Simulation summary

According to DFT (PBEsol), ordered HgS0.5Se0.5 (P-4m2, no. 115) (ε_[001] = -0.5%, uniaxial) has an elastic strain energy of 0.053 meV per atom and a uniaxial stress (+ tensile, − compressive) of -0.104 GPa. According to rev-vdW-DF2, ordered MoSe0.5Te1.5 (P3m1, no. 156) (ε_[0001] = -1.6%, uniaxial) has a calculated band gap of 0.47 eV. According to WC, EuAl4 (I4/mmm) has a largest local spin magnetic moment μ_spin of 6.736 μB. According to PET-OMAD-S (machine-learned potential), PtCu3Al8 (C222) (-3% biaxial strain in the (100) plane) has a volume of 14.5 Å3/atom. At the DFT (PBEsol) level, RuTiSr2O6 (I4/m, no. 87) shows a net spin moment of 0.20 μ_B/atom. According to PBE+D3(BJ), Sc3SbSe3Te3 (Pm, no. 6) has a mean distance d_avg of the 6 nearest atoms from the Sc site of 2.849 angstrom. According to DFT (PBEsol), MnP-type platinum silicide has a cell length a of 5.585 angstrom, a b lattice parameter of 3.608 angstrom, a c lattice constant of 5.913 angstrom, a mass per unit volume of 12.44 g/cm³, an average nearest-neighbor distance of 2.422 angstrom and a shortest Pt–X distance (X in the first shell) of 2.422 angstrom. In experiments on it, a = 5.93 Å (oP8, on the paper's own axes) and the density is 12.4 g/cm³ (MnP type). At the DFT (PBEsol) level, CsRbSnI6 (F-43m) (+2.25% uniaxial strain along [111], other dimensions held) shows an average nearest-neighbor distance of 3.139 angstrom, a shortest I–X distance (X in the first shell) of 2.873 angstrom and a longest center-to-vertex distance in the I coordination polyhedron of 2.873 angstrom. According to rigid-ion Morse (force field), ordered Mg0.5Zn0.5SiO3 (R3, no. 146) has a volume of 9.2 Å3/atom. At the revPBE level, NbTiC2 (P4/mmm, no. 123) shows a volume of 10.9 Å3/atom. At the DFT (r2SCAN) level, hexagonal close-packed ruthenium (pressure: 6 GPa) shows a D(E) averaged from about 0.2 eV below to about 0.2 eV above EF of 0.742 states/eV per atom and an average band velocity magnitude at EF of 6.997 10⁵ m/s. According to DFT (PBE), Mo (molybdenum) (Im-3m, no. 229) has a D(E) averaged from about 0.2 eV below to about 0.2 eV above EF of 0.634 states/eV per atom, an average band velocity magnitude at EF of 7.734 10⁵ m/s, an isotropic shear modulus μ (Hill approximation) of 117.2 GPa, an E_VRH of 305.7 GPa, a second-order elastic constant C11 of 459.7 GPa and a second-order elastic constant C44 of 99.56 GPa. Measurements on Mo (Im-3m) find a shear modulus of 117 GPa (297 K), a Young's modulus of 343 GPa (298 K, wire), a C11 of 441 GPa (cubic, single crystal, 298 K, adiabatic) and a C44 of 110 GPa (bcc). At the MS2 level, SnGe2Te3 (Immm, no. 71) (remark: doubtful: it includes the strain energy of another functional's geometry) shows an E_f of -0.12 eV/atom. According to DFT (r2SCAN), a nanosheet of ZrHf2S4Se2 (uniaxial strain of +1.6% parallel to the shortest primitive vector) has an in-plane transverse strain of -0.307 %. According to PET-OMat-S (machine-learned potential), V3Ag2S6Te (P-62m, no. 189) has a volume of 18.0 Å3/atom. Experimentally, it has a volume of 17.74 Å³/atom (293 K, diffraction). At the DFT (r2SCAN) level, ordered YIn0.5Ga0.5S3 (P-6m2, no. 187) (pressure: 3 GPa) shows a cell length a of 4.178 angstrom, a c lattice constant of 15.15 angstrom, a mass per unit volume of 4.022 g/cm³, an average nearest-neighbor distance of 2.500 angstrom, a shortest S–X distance (X in the first shell) of 2.364 angstrom and a longest center-to-vertex distance in the S coordination polyhedron of 2.754 angstrom. According to DFT (LDA), Ti3SrBa2O9 (P3m1, no. 156) has a calculated minimum direct band gap of 2.580 eV. According to DFT (PBEsol), VGaC2 (R3m, no. 160) (remark: doubtful) has an E_f of 0.47 eV/atom. According to PBE+D3(BJ), ordered In0.4Ga0.6P0.4As0.6 (Cm, no. 8) (remark: doubtful: it includes the strain energy of another functional's geometry) has an E_f of -0.26 eV/atom. According to DFT (PBEsol), SnSi3Ge4 (R3m) (-2.25% biaxial strain in the (0001) plane) has a calculated band gap of 0.00 eV. According to DFT (PBE), In3TiO6 (R3, no. 146) has a D(E) averaged from about 0.2 eV below to about 0.2 eV above EF of 0.319 states/eV per atom, a spin polarization around the Fermi energy of 39.99 % and a largest local spin magnetic moment μ_spin of 0.305 μB. At the SevenNet-l3i5 (machine-learned potential) level, In2Sc2YN5 (I4/mmm, no. 139) shows a total energy with respect to the I4mm-ordered phase of -12.40 meV per atom. At the DFT (PBE) level, MnSe2 (manganese diselenide) (Pa-3, no. 205) (spin-restricted) (remark: doubtful) shows a D(E) averaged from about 0.4 eV below to about 0.4 eV above EF of 1.317 states/eV per atom. At the DFT (LDA) level, ordered Hf0.75Zr0.25O2 (Pmm2, no. 25) (ε_[001] = -1%, uniaxial) (remark: doubtful) shows an orientationally averaged effective hole mass (harmonic average) of 2.337 m_0.